First-principles data

DFT-PBEsol gives cubic Be3 Mn1 (No. 221) a density of states within about 0.2 eV of the Fermi energy of 0.471 states/eV per atom, a mean Fermi speed of 3.205 10⁵ m/s, a spin polarization P close to the Fermi level of 48.27 % and a max. atomic spin moment ms of 1.031 Bohr magnetons.
DFT-PBEsol gives KSrZrNbO6 (F-43m) an E_form of -3.01 eV per atom.
DFT-r2SCAN predicts that Al6NP3Sb2 (P3m1) (at 1.5 GPa) has a density of states within about 0.4 eV of the Fermi energy of 0.081 states/eV per atom.
Measurements on NaNO2 (Imm2) find a highest zone-centre phonon of 1327 cm⁻¹ (powder, Raman). DFT (LDA) gives ferroelectric NaNO2 (remark: without LO-TO splitting) a highest optical phonon frequency at Γ of 1365 1/cm.
optB88-vdW gives hexagonal Ba1 O6 Sr1 V2 (No. 187) a net magnetic moment μ of 0.06 μB/atom.
In experiments on InN (P63mc), the volume is 15.39 Å³/atom (diffraction). SevenNet-0+D3(BJ) (machine-learned potential) gives wurtzite InN an average volume per atom of 15.7 Å3/atom.
DFT-PBE predicts that monoclinic ordered Si0.5Sn0.5 (No. 15) ((001) biaxial strain, ε = +1%) (remark: doubtful: the gap is so narrow that the bands may be crossed or inverted) has a calculated energy band gap of 0.12 eV.
In experiments on unstrained AlP (zincblende, F-43m), the zone-centre TO phonon is 54.5 meV, or 440 cm⁻¹. r²SCAN+D3(BJ) gives zinc-blende AlP (No. 216) (-1.5% [110] uniaxial strain) (remark: without LO-TO splitting) a highest optical phonon frequency at Γ of 450 1/cm.
PET-MAD-S 1.6 (machine-learned potential) predicts that W2Mo5N7 (P-6m2) (+3% biaxial strain in the (0001) plane, other dimensions held) has an E_strain of 35.22 meV per atom and an average in-plane normal stress (+ tensile, − compressive) of 17.77 GPa.
DFT-PBEsol predicts that K2AuAsCl6 (Fm-3m) has an E_form of -1.08 eV per atom.
DFT-PBEsol gives orthorhombic C2 Si1 Ti1 (No. 25) a calculated energy band gap of 0.00 eV.
DFT-PBE predicts that orthorhombic Al3 La2 O9 Y1 (No. 65) ((001) biaxial strain, ε = +1%) (remark: doubtful) has a harmonic mean of the directional hole effective masses of 0.873 m_0.
DFT (LDA) predicts that Ni2Ga (P63/mmc) (remark: doubtful) has a density of states within about 0.2 eV of the Fermi energy of 0.454 states/eV per atom.
SevenNet-l3i5 (machine-learned potential) gives monoclinic Al2 In1 N3 (No. 8) ((010) biaxial strain, ε = +3%) an E_strain of 22.06 meV per atom and an average in-plane normal stress (+ tensile, − compressive) of 9.356 GPa.
DFT-PBE gives trigonal Mo2 N4 Ta1 W1 (No. 156) a density of states within about 0.2 eV of the Fermi energy of 0.705 states/eV per atom.
revPBE predicts that cubic Ba2 O6 Ti1 Zr1 (No. 225) has an average volume per atom of 14.3 Å3/atom.
DFT (LDA) predicts that orthorhombic Na1 O6 Sr1 Ta2 (No. 65) ((001) biaxial strain, ε = -2%) has a lattice parameter along the a axis of 7.679 Å, a lattice parameter b of 7.702 Å, a length of lattice vector c of 4.025 Å, a theoretical density of 7.931 g cm⁻³, a mean nearest-neighbor separation of 2.085 Å and a minimum first-shell distance around O of 1.965 Å.
DFT (LDA) predicts that trigonal Bi2 Cr1 Fe1 (No. 164) (remark: doubtful: the run may have ended in a false, metastable or unconverged electronic or spin state) has a net magnetic moment μ of 0.00 μB/atom.
PET-OMAD-S (machine-learned potential) predicts that AgMo3 (Pm-3m) has an E_form of 0.42 eV per atom.
DFT-PBEsol gives CdZnO2 (P-4m2) (+1.5% uniaxial strain along [100]) a length of lattice vector c of 4.838 Å, a theoretical density of 6.248 g cm⁻³, a mean nearest-neighbor separation of 2.038 Å, a minimum first-shell distance around Cd of 2.189 Å, a longest Cd–neighbour distance in the first coordination sphere of 2.191 Å and a mean lateral strain ε_lat of -0.571 %.
DFT-PBE gives Ga3Al3N4As2 (Cm) an E_form of -0.44 eV per atom.
DFT-PBE gives rhombohedral Cu1 Mn1 S2 (No. 166) (remark: not the ground state) an E_form of -0.36 eV per atom.
DFT-PBEsol gives a sheet of Bi2 Ge1 Te4 (biaxially strained in plane by +1%) an E_strain of 1.472 meV per atom and a mean normal membrane stress (tension positive) of 1.008 N/m.
SevenNet-0 (machine-learned potential) gives trigonal Cd3 Se2 Te2 Zn1 (No. 156) (-4.5% [0001] uniaxial strain) an average volume per atom of 31.0 Å3/atom.
PET-OMat-S (machine-learned potential) predicts that Al3NPAs (P3m1) has an incompressibility of 87 GPa.
DFT-HSE06 gives GaAlSb2 (P3m1) a calculated Eg (direct) of 0.853 eV.
DFT (LDA) predicts that monoclinic Mo1 S6 Sn2 (No. 12) ((001) biaxial strain, ε = -3.6%) (remark: doubtful: the run may have ended in a false, metastable or unconverged electronic or spin state) has a net magnetic moment μ of 0.02 μB/atom.
SCAN gives tetragonal Hf3 Nb2 O10 (No. 139) an average volume per atom of 10.5 Å3/atom.
MACE-MPA-0 (machine-learned potential) gives GeNbCSn (P3m1) (remark: without LO-TO splitting) a highest optical phonon frequency at Γ of 603 1/cm.
PET-MAD-S 1.6 (machine-learned potential) gives trigonal ordered In0.5Ga0.5P (No. 156) an E_form of -0.40 eV per atom.
SevenNet-l3i5 (machine-learned potential) gives Pb2YNbO6 (Fm-3m) a softest optical mode frequency at q = 0 (negative if unstable) of -193.3 1/cm.
DFT-r2SCAN gives monoclinic Ag1 Co1 Cs1 F4 (No. 14) a max. atomic spin moment ms of 2.700 Bohr magnetons.